Q: What does PBE give for As1 H1 Sr2 [P4/mmm, #123] (-3% (001) biaxial strain)?
A: The energy relative to the unstrained cell is 16.73 meV/atom and the mean in-plane stress, positive in tension is -3.482 GPa.

Task: estimate the PBEsol result for Ca1 O6 Sn2 Sr1 [P4/mmm, #123].
Answer: volume 13.2 Å³ per atom

Task: estimate the EAM (force field) result for Au3Fe [C2/m] (remark: without LO-TO splitting).
Answer: top optical phonon 185 cm⁻¹

Task: estimate the PBE result for Cr1 Pr1 V3 [Pbcm, #57] (remark: 4f levels left out).
Answer: calculated gap between filled and empty bands at the mesh's k-points, which can be wider than the band gap (0 if under 0.1 eV) 0.00 eV

Task: estimate the LDA result for C3 Si7 [Imm2, #44] (pressurized to 16 GPa).
Answer: density of states within about 0.2 eV of the Fermi level 0.255 states/eV per atom

Q: What does PBE+D3(BJ)-ATM give for Au3 Nb1 Se4 [P-43m, #215] (remark: doubtful)?
A: The mean electronic relative permittivity is 8.995.

Q: What does rev-vdW-DF2 give for Hf3 Se4 Te2 [P-3m1, #164]?
A: The density is 7.692 g/cm³, the mean distance to the nearest neighbour is 2.719 Å, the lattice constant a is 3.795 Å, the lattice constant c is 19.16 Å and the mean distance from the Hf site to its 6 nearest neighbours is 2.745 Å.

Task: estimate the LDA result for In3GaSe4 [I-42m].
Answer: lowest optical phonon at the zone centre (negative if imaginary) -33.91 cm⁻¹

Q: What does MACE-MPA-0 (machine-learned potential) give for Cu2 K1 Nb1 Se4 [Ama2, #40] (-1.6% (001) biaxial strain)?
A: The energy relative to the unstrained cell is 1.365 meV/atom and the mean in-plane stress, positive in tension is -0.524 GPa.

Task: estimate the AM05 result for Cu1 In2 Sn2 [I4/mmm, #139].
Answer: density of states within about 0.2 eV of the Fermi level 0.419 states/eV per atom

Q: What does WC give for MnFePd3Ni3 [P2/m]?
A: The net moment is 1.18 μB per atom.

Task: estimate the PBE result for W2MoO9 [Cmmm] (+1.5% uniaxial strain along [010], other dimensions held).
Answer: mean distance to the nearest neighbour 1.921 Å, shortest distance from O to its first shell of neighbours 1.915 Å and longest distance from O to its first shell of neighbours 1.937 Å

Q: What does revTPSS give for NaLiAu2Te2 [P-3m1] (remark: doubtful: it includes the strain energy of another functional's geometry)?
A: The energy of formation is -0.42 eV per atom.

Task: estimate the PBE result for CoPdSn4 [P4/mmm] (on the lattice of CoNiSn4).
Answer: density of states within about 0.2 eV of the Fermi level 0.362 states/eV per atom

Q: What does PBEsol give for Lu1 O3 Sc1 [P3m1, #156]?
A: The bulk modulus is 171 GPa.

Q: What does HSEsol give for a nanosheet of Ge1 S2 Se2 Sn1?
A: The ionization potential is 6.46 eV.

Q: What does HSE06+D3(BJ) give for Cd1 Mg1 S4 Zn2 [P3m1, #156] (+0.75% (0001) biaxial strain)?
A: The calculated smallest direct gap is 2.798 eV.

Task: estimate the LDA (VWN) result for LuTaO₄ (lutetium tantalate) [P-4m2, #115].
Answer: hole mass (harmonic mean over directions) 1.378 m_e

Q: What does PET-OMat-S (machine-learned potential) give for Hf1 O8 Si1 Zr2 [I-42m, #121] (remark: without LO-TO splitting)?
A: The top optical phonon is 816 cm⁻¹.

Q: What does r2SCAN+rVV10 give for O7 Te1 Zr4 [Pmm2, #25] ([010] axis strained by +2.4%, remaining dimensions unchanged)?
A: The calculated band gap is 0.27 eV.

Task: estimate the PBE0@PBE result for Al4 As1 P2 Sb1 [Pmm2, #25] (ε_[001] = -1.5%, uniaxial).
Answer: calculated smallest direct gap 1.970 eV

Task: estimate the GW (G0W0@PBE) result for C6 Ge1 Si5 [P31m, #157].
Answer: calculated smallest direct gap 3.169 eV

Q: What does PBE give for Bi1 Cu2 P1 S2 [I4/mmm, #139] (remark: doubtful: it includes the strain energy of another functional's geometry)?
A: The energy of formation is 0.06 eV per atom.

Q: What does LDA give for Ga2 In1 O6 Sc1 [R3, #146] (-1% (0001) biaxial strain)?
A: The lattice constant a is 5.123 Å, the lattice constant c is 13.77 Å, the density is 6.292 g/cm³, the mean distance to the nearest neighbour is 1.946 Å, the shortest distance from O to its first shell of neighbours is 1.917 Å and the longest distance from O to its first shell of neighbours is 2.226 Å.

Q: What does PBE give for α-gallium oxide?
A: The calculated smallest direct gap is 2.935 eV.
In experiments on Ga2O3 (R-3c), the smallest direct gap is 5.3 eV (α (corundum)).

Q: What does PBE+U give for Cs1 Mn3 O19 P5 [Cm, #8]?
A: The lattice constant a is 9.276 Å, the lattice constant b is 14.05 Å, the lattice constant c is 6.244 Å and the β of the conventional cell is 105.6 °.

Task: estimate the PBE result for a nanosheet of Bi1 Ge1 Sb1 Te4 (biaxial in-plane strain ε = +1%) (remark: without LO-TO splitting).
Answer: top optical phonon 172 cm⁻¹

Task: estimate the PBEsol result for Cd2 S1 Se1 [R3m, #160] (remark: doubtful).
Answer: static permittivity 10.6

Q: What does MACE-MPA-0 (machine-learned potential) give for LaScO₃ (lanthanum scandate) [P3m1, #156]?
A: The volume is 13.9 Å³ per atom.
In the lab, LaScO3 (Pnma) shows a volume of 13.31 Å³/atom (diffraction).

Q: What does LDA give for Mg1 O4 Zn3 [Cm, #8] (-1.2% (100) biaxial strain) (remark: doubtful: it includes the strain energy of another functional's geometry)?
A: The energy relative to the unstrained cell is -1.566 meV/atom.

Task: estimate the r2SCAN+rVV10 result for C1 Pt1 Si1 Sn1 [R3m, #160].
Answer: volume 15.2 Å³ per atom

Task: estimate the r2SCAN result for Ge1 Ru1 Sc1 [P-62m, #189] (-2.4% (0001) biaxial strain).
Answer: strain normal to the (0001) plane 3.011 %